Computed values

Task: estimate the HSE result for the (001) surface of Sc2ZrN3 (space group Immm) (9.5 Å film).
Answer: DOS within ~0.2 eV of EF 0.271 states/eV per atom

Task: estimate the GGA-PBEsol result for Cd2FeMn7Ta2 (space group Pm).
Answer: DOS within ~0.4 eV of EF 1.121 states/eV per atom, spin polarization near the Fermi level 29.67 %, highest spin moment of any atom 1.506 Bohr magnetons and E_mix (ref. TaFe4Cd and TaMn4Cd, both F-43m) 2.442 meV per atom

Task: estimate the GGA-PBEsol result for Ga substituting for Si in Pt5AgSi (space group P4/mmm) (1 in 4).
Answer: substitution energy 1.3 eV

Q: What does r²SCAN give for the (100) surface of Zn5Cu4Ba2 (space group C2/m) (slab thickness = 5.1 Å)?
A: The average nearest-neighbor distance is 2.650 angstrom, the extent of the slab's atomic coordinates along the surface normal is 4.191 angstrom and the shortest interatomic distance is 2.400 angstrom.

Task: estimate the v2-sregTM result for TiFe4Zn (space group F-43m) (remark: doubtful).
Answer: DOS within ~0.4 eV of EF 0.778 states/eV per atom, spin polarization near the Fermi level -20.03 % and highest spin moment of any atom 1.864 Bohr magnetons

Task: estimate the GGA-PBEsol result for Ni2Pt2CoSi4 (space group P3m1).
Answer: average volume per atom 14 A^3/atom

Task: estimate the r²SCAN result for the (101) surface of Ni2Ba3O6 (space group I4/mmm) (slab thickness = 11.4 Å).
Answer: average nearest-neighbor distance 2.131 angstrom, extent of the slab's atomic coordinates along the surface normal 10.98 angstrom and shortest interatomic distance 1.790 angstrom

Task: estimate the optB88-vdW result for neutral Vac(S) (next to 3 W) in WTaS4 (space group P-6m2) (relative to the pure elements, supercell of 24 atoms).
Answer: formation energy 4.1 eV

Task: estimate the r²SCAN result for Hf(Zr) (3-fold site) in Zr3C2Sn (space group P6_3/mmc) (1 in every 18 substituted).
Answer: substitution energy 0.1 eV

Task: estimate the r²SCAN50 result for Cd5BeS3Te3 (space group Cm).
Answer: strong-absorption onset (α = 10 μm⁻¹) 5.037 eV, optical reflectance for 589 nm light 14.42 %, refractive index at 589 nm 2.225, absorption index k at 589 nm 0.000, refractive index at 193 nm 3.227 and absorption index k at 193 nm 0.905

Task: estimate the r²SCAN result for NbHfVC3 (space group P3m1).
Answer: lattice parameter a 3.147 angstrom and length of lattice vector c 7.600 angstrom

Task: estimate the GGA-PBEsol result for C40 tantalum digermanide.
Answer: average volume per atom 16 A^3/atom
In the lab, it shows a volume of 15.79 Å³/atom (diffraction).

Q: What does GGA-PBEsol give for a neutral Ag vacancy (5-fold site) in LaAg2Al2 (space group P4/nmm) (40-atom cell, from the pure elements)?
A: The formation energy is 1.2 eV.

Task: estimate the vdW-DF3-opt2 result for a neutral Au-on-Bi antisite in InAu2Bi (space group Pmmn) (32-atom cell).
Answer: DOS within ~0.4 eV of EF 0.394 states/eV per atom

Task: estimate the r²SCAN result for neutral Vac(Pt) in CuPtNb (space group P-6m2) (cell size N_atoms = 36).
Answer: mean radial displacement of the defect's first coordination shell (positive outward) -0.164 angstrom and max. displacement of host atoms 0.847 angstrom

Q: What does r²SCAN-L give for neutral Vac(Te) (site 3 of 3) in W3NbSe5Te3 (space group Cm) (cell size N_atoms = 24)?
A: The DOS within ~0.4 eV of EF is 0.382 states/eV per atom.

Task: estimate the GGA-PBEsol result for SnAg4Au (space group Pm).
Answer: DOS within ~0.4 eV of EF 0.266 states/eV per atom

Q: What does mBEEF give for the (11-20) surface of CdSnS2 (space group P63mc) (10.2 Å film)?
A: The electron affinity χ is 3.8 eV.

Q: What does rev-vdW-DF2 give for cobalt tellurite (space group Pnma) (remark: not the ground state; doubtful: it includes the strain energy of another functional's geometry)?
A: The heat of formation is -1.0 eV/atom.

Task: estimate the r²SCAN result for Al3GaLa (space group I4mm).
Answer: lattice parameter a 4.319 angstrom, length of lattice vector c 11.11 angstrom, mass density 4.644 g/cm3, average nearest-neighbor distance 2.726 angstrom and shortest interatomic distance 2.537 angstrom

Task: estimate the r²SCAN+SOC result for the (101) surface of Rb2TeAt6 (space group I4/m) (slab thickness = 13.5 Å) (remark: doubtful: it includes the strain energy of another functional's geometry).
Answer: surface energy per unit area 0.1 J/m²

Task: estimate the DFT-LDA result for Bi(Te) (next to 6 Sn) in Sn4Ge2S3Te3 (space group Pm) (1 in every 6 substituted) (remark: doubtful: it includes the strain energy of another functional's geometry).
Answer: substitution energy 0.9 eV

Task: estimate the GGA-PBEsol result for IrZr3 (space group Pm-3n).
Answer: heat of formation -0.5 eV/atom

Task: estimate the r²SCAN result for GaAl2La3Ca6N3 (space group C2/m).
Answer: polycrystalline P-wave velocity 5.310 km/s, polycrystalline transverse sound velocity 3.111 km/s and Debye temperature from elastic constants 354.7 K

Task: estimate the AM05 result for the (10-10) surface of SnPtCa (space group P-62m) (slab thickness = 6.4 Å).
Answer: electron work function 2.2 eV

Task: estimate the r²SCAN+SOC result for neutral Vac(Ge) in MgLi2GeTe4 (space group I-4) (relative to the pure elements, supercell of 32 atoms) (remark: doubtful: it includes the strain energy of another functional's geometry).
Answer: formation energy 2.8 eV

Task: estimate the N12 result for the (10-10) surface of MgAu2AgAl2 (space group P-3m1) (7.8 Å film) (remark: doubtful: it includes the strain energy of another functional's geometry).
Answer: surface energy per unit area 1.2 J/m²

Task: estimate the r²SCAN result for Se substituting for S in MnNi3S4 (space group P-43m) (1 in 16).
Answer: DOS within ~0.4 eV of EF 0.562 states/eV per atom

Task: estimate the GGA-PBEsol result for the (100) surface of InZrSc2 (space group I4/mmm) (slab thickness = 8.8 Å).
Answer: DOS within ~0.2 eV of EF 1.679 states/eV per atom

Q: What does r²SCAN give for Cr(Al) in NiAs-type aluminum phosphide (1 in every 18 substituted)?
A: The lattice parameter a is 3.597 angstrom, the length of lattice vector c is 5.687 angstrom, the mean distance between the dopant and its 6 nearest neighbours is 2.505 angstrom and the ΔV_atom/V_atom is -0.357 %.

Q: What does r²SCAN+rVV10 give for Zn(Fe) in FeVTa2 (space group P4/mmm) (1 in every 8 substituted) (remark: doubtful)?
A: The DOS within ~0.4 eV of EF is 0.847 states/eV per atom, the spin polarization near the Fermi level is 10.23 %, the net spin magnetization integrated over the cell is 3.265 Bohr magnetons and the highest spin moment of any atom is 1.522 Bohr magnetons.

Task: estimate the WC result for the (11-20) surface of RbAlPH (space group P63mc) (4.0 Å film).
Answer: IP 3.4 eV